First-principles data

| Compound | Space group | System | observed | Theory | Cell volume per atom [Å3/atom] |
|---|---|---|---|---|---|
| SrZrN2 | #129 | pressurized to 20 GPa | - | revTPSS | 14.9 |
| Y4Al4Ge3Si | Amm2 | +2% biaxial strain in the (001) plane | - | LDA | 19.6 |
| W3ZrO8 | #10 | - | - | PBE | 11.8 |
| TiF | #216 | pressurized to 10 GPa | - | LDA | 12.3 |
| BaPbZr2O6 | #107 | - | - | revTPSS | 14.8 |
| CdZnSSe | #156 | - | - | Stillinger-Weber (force field) | 23.7 |
| NiSi | #59 | - | NiSi (Pnma): volume 12.10 Å³/atom (diffraction) | r²SCAN | 11.3 |
| Hf2VRu3Si3 | #38 | - | - | SevenNet-0 (machine-learned potential) | 15.1 |
| NiIn2Bi2 | #107 | - | - | PBE+D3(BJ) | 24.1 |
| BaSrF2Cl2 | #74 | [001] axis strained uniaxially by -0.75% | - | PBE | 22.4 |
| TlCaLaMoO6 | F-43m | - | - | PET-OMat-S (machine-learned potential) | 14.5 |
| CuAl | #123 | - | CuAl (C2/m): volume 14.03 Å³/atom (diffraction) | PBEsol | 12.9 |